compound & space group & system & theory & result & expt. \\
\hline
silicon-III & - & +0.5% equibiaxial strain in (110) & GGA-PBEsol & cell volume per atom 18.2 Å^3/atom & unstrained Si (Ia-3): volume = 18.26 Å³/atom (diffraction) \\
SrZnHgAl2 & Cmcm & - & MS-B86bl & average DOS within approximately ±0.4 eV of the Fermi level 0.363 states/eV per atom; E$_{mix}$ (ref. SrZn$_{2}$Al$_{2}$ and SrHg$_{2}$Al$_{2}$, both I4/mmm) -9.447 meV atom⁻¹ & - \\
Co$_{3}$Ga$_{2}$Ge & Cmmm, No. 65 & - & HSE06 & net spin moment 0.42 μ_B/atom & - \\
LiGaSeS & I2$_{1}$2$_{1}$2$_{1}$, No. 24 & (001) biaxial strain, ε$_{∥}$ = +1.5%, ε$_{⊥}$ = 0 & HSE06 & calculated band gap 3.55 eV & - \\
Rh$_{2}$AgSn & Fm$\bar{3}$m, No. 225 & - & HSE06 & E$_{f}$ -0.39 eV atom⁻¹ & - \\
B2 InPd & - & - & r²SCAN & maximum phonon frequency at Γ (simulation cell) 169.9 cm^-1 & - \\
ordered BaTe$_{1.5}$S$_{0.5}$ & P1, No. 1 & - & r²SCAN & mass density 4.914 g/cm³; unit cell dimension a 5.199 Å; b lattice parameter 5.834 Å; unit-cell parameter c 8.933 Å & - \\
Ti$_{3}$Os & Immm, No. 71 & - & PET-OMat-S (machine-learned potential) & cell volume per atom 15.9 Å^3/atom & - \\
sodium tellurate & I$\bar{4}$2m, No. 121 & - & GGA-PBEsol & frequency of the lowest Γ-point optical mode (negative values denote imaginary frequencies) 112.8 cm^-1; ε$_{∞}$ (isotropic average) 2.338; n$_{∞}$ (orientational average) 1.529; birefringence (n$_{e}$ − n$_{o}$) 0.018 & - \\
Be2Cd2STe3 & Pmm2 & - & HSE06 & calculated band gap 1.91 eV & - \\
InGa3AlSb5 & Imm2 & - & GGA-PBEsol & elastic Debye temperature θ$_{D}$ 242.8 K & - \\
Mg$_{6}$ZrO$_{8}$ & Fm$\bar{3}$m, No. 225 & - & G0W0+BSE & exciton binding energy (lowest direct state) 1.843 eV; E$_{X}$ (lowest bright state) 5.756 eV; n$_{BSE}$(589 nm) 1.787 & - \\